DFT results

crystal	symmetry	case	theory	result	measured
FeCo2Rh3	Cmmm	double counting: fixed, bands: pbesol, kelvin: 600	PBEsol+DMFT at 600 K with a fixed double counting, paramagnetic	gap in the paramagnetic DMFT spectral function 0.0 eV; max. long-lived local moment mz (DMFT, PM phase) 2.78 Bohr magnetons; largest DMFT instantaneous local moment m_inst along the spin quantisation axis 2.97 Bohr magnetons	-
ZrFe4Si2	Pnnm	double counting: fixed, bands: r2scan, kelvin: 600	r2SCAN+DMFT at 600 K with a fixed double counting, paramagnetic	gap in the paramagnetic DMFT spectral function 0.0 eV; max. long-lived local moment mz (DMFT, PM phase) 1.08 Bohr magnetons; largest DMFT instantaneous local moment m_inst along the spin quantisation axis 2.01 Bohr magnetons	-
Al₂MnO₂Ru₃Zr₆	Imm2, #44	-	PBEsol+DMFT at 600 K with a fixed double counting, paramagnetic	gap in the paramagnetic DMFT spectral function 0.0 eV; DFT+DMFT mass enhancement factor 1.66; electronic specific heat coefficient γ per formula unit from dynamical mean-field theory 40.8 mJ/(mol K²); instantaneous local moment from dynamical mean-field theory 2.72 Bohr magnetons; long-time local moment from DMFT 1.87 Bohr magnetons	-
MoW₅	Cmmm, #65	-	r2SCAN+DMFT at 600 K with a fixed double counting, paramagnetic	gap in the paramagnetic DMFT spectral function 0.0 eV; DFT+DMFT mass enhancement factor 1.01; electronic specific heat coefficient γ per formula unit from dynamical mean-field theory 6.2 mJ/(mol K²); largest DMFT instantaneous local moment m_inst along the spin quantisation axis 1.69 Bohr magnetons; max. long-lived local moment mz (DMFT, PM phase) 0.00 Bohr magnetons	-
Ca₂N₄TiV	R-3m, #166	double counting: fixed, bands: pbesol, kelvin: 600	PBEsol+DMFT at 600 K with a fixed double counting, paramagnetic	gap in the paramagnetic DMFT spectral function 0.0 eV; DFT+DMFT mass enhancement factor 1.59; electronic specific heat coefficient γ per formula unit from dynamical mean-field theory 17.7 mJ/(mol K²); max. long-lived local moment mz (DMFT, PM phase) 0.56 Bohr magnetons; largest DMFT instantaneous local moment m_inst along the spin quantisation axis 1.71 Bohr magnetons	-
MnNbN	P4/nmm	double counting: following, bands: pbesol, kelvin: 600	PBEsol+DMFT at 600 K, paramagnetic	gap in the paramagnetic DMFT spectral function 0.0 eV; DFT+DMFT mass enhancement factor 3.82; electronic specific heat coefficient γ per formula unit from dynamical mean-field theory 43.5 mJ/(mol K²); long-time local moment from DMFT 1.73 Bohr magnetons; instantaneous local moment from dynamical mean-field theory 2.57 Bohr magnetons	-
Cr₃Ge₂SiTi₃	P-62m, #189	double counting: fixed, bands: pbesol, kelvin: 600	PBEsol+DMFT at 600 K with a fixed double counting, paramagnetic	gap in the paramagnetic DMFT spectral function 0.0 eV; DFT+DMFT mass enhancement factor 2.27; electronic specific heat coefficient γ per formula unit from dynamical mean-field theory 102.4 mJ/(mol K²); long-time local moment from DMFT 1.36 Bohr magnetons; instantaneous local moment from dynamical mean-field theory 2.41 Bohr magnetons	-
Mn₃P	I4/mmm, #139	double counting: fixed, bands: r2scan, kelvin: 600	r2SCAN+DMFT at 600 K with a fixed double counting, paramagnetic	gap in the paramagnetic DMFT spectral function 0.0 eV; long-time local moment from DMFT 1.51 Bohr magnetons; largest DMFT instantaneous local moment m_inst along the spin quantisation axis 2.40 Bohr magnetons	Mn3P (I-4): band gap = 0 eV (a metal, no gap)